Formula, Space group, System, Functional, Theoretical band gap [eV], expt.
SrCa2PSb, "P4mm, no. 99", -, PBE0-1/3, 3.11, -
(0 1 0)-oriented Sc2CuGe2 surface, "C2/m, no. 12", 8.1 Å slab, r²SCAN, 0.00, -
VZn5Pt3, Imm2, -, r²SCAN+rVV10, 0.00, -
(10-10)-oriented YAu2In surface, "P63/mmc, no. 194", 12.2 Å slab, r²SCAN+SOC, 0.00, -
(1 0 0)-oriented NbRh2Zn surface, "I4/mmm, no. 139", 4.0 Å slab, HISS, 0.00, -
La3Al5SnO14, "P321, no. 150", -, GW (G0W0 from r²SCAN), 6.38, -
Mg5PdCu4, "P4/mmm, no. 123", -, HSE, 0.00, -
Ta2WMo2S10, Cm, "sheet, 1 layer", r²SCAN+D3(BJ), 0.00, -
AlBiTaNbO8, P2, -, HSE, 3.62, -
CaRuGa2, "Pnma, no. 62", -, HSE, 0.00, -
Fe2IrRh6, "C2/m, no. 12", -, r²SCAN+rVV10, 0.00, -
(1 1 0)-oriented MgScZr2 surface, "P4mm, no. 99", 11.1 Å slab, HSE03, 0.00, -
Hf4Fe, -, "(100) film, ~12 Å thick, outermost Hf replaced by Zr", r²SCAN, 0.00, -
(1 1 0)-oriented Mg3ZrPt2 surface, "Pmc21, no. 26", 11.2 Å slab, HSE, 0.00, -
(1 0 1)-oriented Y4ScAg5 surface, "P4/mmm, no. 123", 10.3 Å slab, HSEsol, 0.00, -
2H-Si, -, -, HSE, 0.99, "band gap 1.2 eV (4-layer polytype, optical transmission)"